DFT results

Compound  Symmetry  Case  Method  Remark  Result  expt.
Zr$_{2}$TaNbO$_{8}$F$_{2}$  P2  (001) biaxial strain, ε = +2.25%  DD-RSH-CAM  -  computed minimum direct energy gap 6.291 eV  -
CsK$_{2}$AsO$_{4}$  I$\bar{4}$2m  at 2.5 GPa  PBEsol  -  mean atomic volume 18.7 Å³ per atom  -
wolframite nickel tungstate  -  (100) biaxial strain, ε = -1.5%  HSE06  not the ground state  unit-cell parameter a 4.686 Å; b-axis length 5.587 Å; unit-cell edge length c 4.829 Å; density 8.054 g/cm^3; ⟨d$_{NN}$⟩ 1.863 Å; shortest W nearest-neighbour distance 1.787 Å  NiWO4 (P2/c): a = 4.6, b = 5.666, c = 4.912 Å (powder X-ray diffraction, on the paper's own axes)
PtTe$_{2}$ (platinum ditelluride)  Pnnm  -  HSE06  -  lowest ω$_{opt}$(Γ) (< 0 if imaginary) 24.27 cm⁻¹  -
TiPd$_{3}$  I4/mmm  -  r2SCAN  -  basal-plane ρ$_{e}$-ph at 300 K 15.70 micro-ohm cm; ρ$_{ph}$(300 K) along c 11.77 micro-ohm cm; total EPC strength λ 0.183; electron MFP at 300 K 12.35 nm  -
HfNI (hafnium nitride iodide)  P4/nmm  fixed ThNI cell  B3PW91  -  computed minimum direct energy gap 2.256 eV  -
HfS  P63mc  -  r2SCAN+rVV10  -  mean atomic volume 20.6 Å³ per atom  -
VAsO$_{5}$ (vanadyl arsenate)  P4/nmm  -  PBEsol+U+D3(BJ)-ATM  -  mean atomic volume 12.3 Å³ per atom  VAsO5 (P21/c): volume 11.92 Å³/atom (298 K, diffraction)
BaCuSnGe2  I4mm  -  HSE06  -  mean atomic volume 23.4 Å³ per atom  -
Hf$_{4}$Cr  I4/m  -  HSE06  -  lowest ω$_{opt}$(Γ) (< 0 if imaginary) 53.13 cm⁻¹  -
Ca$_{2}$MgNAs  P4/mmm  fixed Ca$_{2}$MgNSb cell  r2SCAN  without LO-TO splitting  ω$_{max}$(Γ) 445 cm⁻¹  -
Yb$_{2}$AgRu$_{3}$Si$_{4}$  C222  -  r2SCAN  -  average distance from Ag to its 4 nearest neighbors 2.509 Å  -
Zr6CN5  R32  -  PBEsol  without LO-TO splitting  ω$_{max}$(Γ) 592 cm⁻¹  -
VCo3Al2  P4/mmm  +1.2% uniaxial strain along [001]  HSE06  doubtful: the run may have ended in a false, metastable or unconverged electronic or spin state  lowest ω$_{opt}$(Γ) (< 0 if imaginary) -333.6 cm⁻¹  -
LaGaIn$_{2}$O$_{6}$  R$\bar{3}$  -  r2SCAN  -  E$_{form}$ -2.28 eV/atom  -
TiMo$_{3}$C$_{2}$N$_{2}$  P$\bar{3}$m1  -  PBEsol  -  density 8.053 g/cm^3; ⟨d$_{NN}$⟩ 2.156 Å; unit-cell parameter a 2.875 Å; unit-cell edge length c 11.17 Å; ⟨d$_{NN}$⟩ (Ti site, 6-fold coordination) 2.191 Å  -